CoRh2Cd (No. 225) by r2SCAN -> shear modulus 46 GPa, E 127 GPa
Sr12Ga8Al6O32Te (No. 82) by r2SCAN -> shear modulus 46 GPa, E 118 GPa
Sr3Rh2O9 (No. 167) by r2SCAN -> shear modulus 28 GPa, E 76 GPa
ThPd2Si2 (No. 139) by r2SCAN -> shear modulus 68 GPa, E 179 GPa
Be2AlSbTe2 (No. 47) by r2SCAN+rVV10 -> shear modulus 17 GPa, E 45 GPa
Ca3Pr22C8Br40 (No. 2) by r2SCAN+rVV10 -> shear modulus 14 GPa, E 36 GPa
KRh4Ga2Bi2 (No. 123) by r2SCAN -> shear modulus 31.2 GPa, E 77.6 GPa
La23EuCu23ZnBi32 (No. 1) by r2SCAN+rVV10 -> shear modulus 47 GPa, E 114 GPa
bismuthinite (Bi2S3) by r2SCAN+rVV10 -> shear modulus 19 GPa, E 49 GPa; vs expt.: Young's modulus 41.5 GPa
AsON (No. 24) by r2SCAN+rVV10 -> shear modulus 30 GPa, E 74 GPa
Zr4ON3 (Pm-3m) by r2SCAN -> shear modulus 136 GPa, E 345 GPa
PaCo3 (No. 194) by r2SCAN -> shear modulus 71 GPa, E 186 GPa